Simulation summary

Cs3SbO4 (Pnma, no. 62) by HSE06 → calculated band gap 4.65 eV
NiAs-type vanadium phosphide by r²SCAN → largest atomic moment 1.14 μB, magnetisation 0.00 T, size of the spin polarisation at Fermi level 0.00 %, lead of parallel spins over the best other order -61 meV per magnetic atom
Li2TlZn4GaS8 (P-42m, no. 111) by r2SCAN+rVV10 → shear modulus 26 GPa, Young's modulus 69 GPa
Li2Mg3Ge2Se8 (Pc, no. 7) by r²SCAN → density 3.78 g/cm³, energy above competing phases 24 meV/atom, cohesive energy 3.42 eV/atom
Pb4PtIr3O14 (C2/m, no. 12) by r²SCAN → shear modulus 84 GPa, Young's modulus 214 GPa
Cs4AuI3 (Im-3m, no. 229) by r2SCAN+rVV10 → density-of-states mass of the electrons 1.49 mₑ, density-of-states mass of the holes 2.78 mₑ, electrons' least distance to the next band, among the states near their edge 0.90 eV, electron mass in the lightest direction 0.43 mₑ, electron mass in the heaviest direction 0.43 mₑ, distance from the electrons' edge to the other spin's 0.00 eV
KSrSiTe3 (C2/m, no. 12) by the study of doping limits (r2SCAN, against HSE06's band edges) → p-type doping limit above the valence-band top 1.01 eV, n-type doping limit below the conduction-band bottom 1.05 eV, lower doping limit 1.01 eV
In2SeS2 (R-3m, no. 166), Cl incorporated on the S sublattice by a hydrogen-like model (on r2SCAN+rVV10's band mass) (remark: a hydrogen-like estimate) → dopant donor level below the conduction-band bottom 0.00 eV, defect's deepest level, from the nearer band edge 0.00 eV
MgGaAl2 (P4/mmm), (001) surface, slab: large by RPBE → adsorption energy of Cl by RPBE -1.31 eV, adsorption energy of OH by RPBE -0.82 eV, adsorption energy of Cl less that of OH by RPBE -0.49 eV
CuHf3V8O24 (P-1, no. 2) by HSE06 (remark: the magnetic order is undecided) → largest atomic moment 0.73 μB, magnetisation 0.12 T, lead of parallel spins over the best other order -14 meV per magnetic atom
Ca8Ni15SiO24(O2)8 (Pm) by r2SCAN+U → bulk modulus 99 GPa
Ir2(SO4)3 (Ia-3d), (100) surface by r²SCAN (remark: may be polar) → surface energy 0.94 J/m2
Sr6Zr2SnO10S2 (P-1, no. 2) by r²SCAN → energy of formation -3.04 eV/atom
K2VSbS5 (Pnma, no. 62) by r2SCAN+rVV10 → energy of formation -1.04 eV/atom
Li2HgCl4(010) slab (Imma, no. 74) by band alignment in G0W0 (on r2SCAN's bands) (remark: from the mean of two faces 0.6 eV apart) → ionisation energy by G0W0 8.70 eV, electron affinity by G0W0 at the most stable face 4.16 eV
cadmium uranate(11-1) slab (P21/c, no. 14) by r²SCAN → surface energy 0.78 J/m2
ZrNb2N4 (P63/mmc) by r²SCAN → density 7.22 g/cm³, energy above competing phases 197 meV/atom, cohesive energy 6.60 eV/atom
LiSi2N3 (Cmc21) by r²SCAN → density 3.00 g/cm³, cohesive energy 5.54 eV/atom
K2BeSiS4 (C2/c, no. 15) by HSE06 → calculated band gap 3.73 eV
Tb3Mg2B4 (P-3m1, no. 164) by r2SCAN+rVV10 → density 6.25 g/cm³, energy above competing phases 37 meV/atom, states at Fermi level 0.57 per eV per atom
CoPt3 (R-3m) by r²SCAN → largest atomic moment 2.22 μB, magnetisation 0.61 T, size of the spin polarisation at Fermi level 32 %, lead of parallel spins over the best other order 7 meV per magnetic atom; vs experiment: CoPt3 (Pm-3m): ordered moment 1.64 μB (for Co, polarized neutron diffraction), saturation magnetisation 0.377 T
Mg9In14GeS32 (Cmm2, no. 35) by r²SCAN → bulk modulus 71 GPa
Au3InSn (Pmmn, no. 59) by r²SCAN → bulk modulus 86 GPa
VP2O7 (C2/c, no. 15) by r2SCAN+U (remark: the magnetic order is undecided) → largest atomic moment 0.72 μB, magnetisation 0.00 T, lead of parallel spins over the best other order 0.0 meV per magnetic atom